Simulation summary

PbCl2 in P42/mnm by HSE06@PBE → calculated minimum direct energy gap 3.957 eV [measured: PbCl2 (Pnma): band gap 4.86 eV (probably a direct gap, at an unstated temperature, from optical spectra, on microcrystals embedded in NaCl)]
Y2Ge2Te5 in P-3m1 by LDA → calculated minimum direct energy gap 0.853 eV
ordered Ga0.75In0.25N in Cm by PBE0@PBE → calculated minimum direct energy gap 2.597 eV [measured: Ga0.75In0.25N (alloy, P63mc): band gap 2.55 eV (film, 105 nm, 295 K, optical transmission)]
O3-NaCoO2 in R-3m, +1% uniaxial strain along [1-100] by HSE06 → calculated minimum direct energy gap 4.241 eV